Simulation summary

compound & space group & case & theory & remark & result & experiment \\
\hline
rhombohedral Ba$_{2}$SBr$_{2}$ & R-3m, rhombohedral & - & LDA & - & volume 33.9 Å³/atom & - \\
orthorhombic In$_{2}$AlAsSb$_{2}$ & F222, orthorhombic & cell parameters taken from In$_{2}$AlPSb$_{2}$ & PBEsol & - & mean distance to the nearest neighbour 2.764 Å; mean distance from the As site to its 4 nearest neighbours 2.772 Å & - \\
trigonal As$_{2}$NbTe$_{3}$ & P-3m1, trigonal & - & MS2 & - & density of states within about 0.4 eV of the Fermi level 0.491 states/eV per atom & - \\
monoclinic benzene (C$_{6}$H$_{6}$) & P2$_{1}$/c, monoclinic & - & rVV10 & doubtful & hole mass (harmonic mean over directions) 2.445 m_e & - \\
hexagonal Ti$_{4}$AlGaC$_{2}$ & P-6m2, hexagonal & - & r2SCAN & - & volume 13.8 Å³/atom & - \\
hexagonal Ta$_{4}$Ir$_{3}$ & P6/mmm, hexagonal & - & r2SCAN & - & calculated band gap 0.00 eV & - \\
trigonal PdCu$_{4}$In$_{3}$ & P3m1, trigonal & - & PET-OMat-S (machine-learned potential) & - & shear modulus (Hill average) 15.86 GPa; Young's modulus (Hill average) 44.54 GPa; elastic constant C11 102.8 GPa; elastic constant C12 80.57 GPa; elastic constant C13 49.23 GPa; elastic constant C33 130.8 GPa & - \\
rhombohedral Cu$_{3}$Ag$_{3}$In$_{2}$ & R-3m, rhombohedral & (10-10) biaxial strain, ε = +1.5% & r2SCAN & doubtful: the k-mesh, or the interpolation on it, may be too coarse & density of states within about 0.2 eV of the Fermi level 0.285 states/eV per atom & - \\
orthorhombic TlVF$_{8}$ & Amm2, orthorhombic & cell parameters taken from TlNbF$_{8}$ & GW (G₀W₀@r2SCAN) & - & onset of strong absorption (10 per μm) 5.666 eV; reflectance at 589 nm 6.732 %; refractive index at 589 nm 1.701; extinction coefficient at 589 nm 0.000; refractive index at 193 nm 2.355; extinction coefficient at 193 nm 0.856 & - \\
cristobalite-like germanium diselenide & I-42d, tetragonal & - & HSE06 & - & volume 28.6 Å³/atom & - \\
Sr3SiN3 & R-3 & - & PBEsol+D3(BJ) & - & mean electron effective mass 1.68 m_e & - \\
monoclinic C$_{10}$H$_{10}$F$_{4}$N$_{2}$Zn & P2$_{1}$/c, monoclinic & - & rVV10 & - & hole mass (harmonic mean over directions) 4.022 m_e & - \\
NbVMo4 & P21/m & - & PBEsol & - & volume 15.2 Å³/atom & - \\
tetragonal V$_{4}$WIn$_{3}$ & P4/mmm, tetragonal & - & MACE-MPA-0 (machine-learned potential) & - & bulk modulus 113 GPa & - \\
hexagonal MnAl$_{6}$Ge$_{2}$ & P-62m, hexagonal & - & WC & - & volume 15.9 Å³/atom & - \\
orthorhombic Ni$_{3}$Sn & Pmmn, orthorhombic & - & r2SCAN & - & volume 12.6 Å³/atom & Ni3Sn (Fm-3m): volume = 13.37 Å³/atom (diffraction) \\